First-principles data

| Compound | Symmetry | Case | Method | Result | measured |
|---|---|---|---|---|---|
| trilithium niobate | I4/mmm | +1.5% biaxial strain in the (110) plane | r2SCAN+D3(BJ)-ATM | cell volume per atom 9.0 Å³ per atom | unstrained Li3NbO4 (C2/m): volume = 9.48 Å³/atom (300 K, diffraction) |
| TiSrN2 | I-42d | - | r2SCAN+D3(BJ)-ATM | E_f -1.54 eV/atom | - |